Computed values

Q: What does EAM (force field) give for Fe2CoPt2Ni3 (space group Pmmm) (-2.25% uniaxial strain along [100])?
A: The V/N is 11.6 Å³ per atom.

Q: What does r²SCAN give for HgCdCu4Br8 (space group #38)?
A: The V/N is 27.3 Å³ per atom.

Task: estimate the GGA-PBEsol result for Rh7Ni5 (space group Pmm2).
Answer: V/N 12.4 Å³ per atom

Q: What does r2SCAN+D3(BJ) give for TaSnTiS6 (space group #156) (+0.5% uniaxial strain along [11-20])?
A: The V/N is 20.5 Å³ per atom.

Q: What does rVV10 give for C6H4S4 (space group P21/c) (at 1.5 GPa)?
A: The V/N is 12.6 Å³ per atom.
In the lab, C6H4S4 (P21/c) at ambient pressure shows a volume of 13.96 Å³/atom (150 K, diffraction).

Q: What does GGA-PBEsol give for GaCo4Fe (space group #12)?
A: The V/N is 11.0 Å³ per atom.

Task: estimate the PET-OMat-S (machine-learned potential) result for Sn5Au6 (space group #15).
Answer: V/N 23.4 Å³ per atom

Task: estimate the GGA-PBEsol result for Cu3NiPt4 (space group #123) (+1.5% uniaxial strain along [100]).
Answer: V/N 13.2 Å³ per atom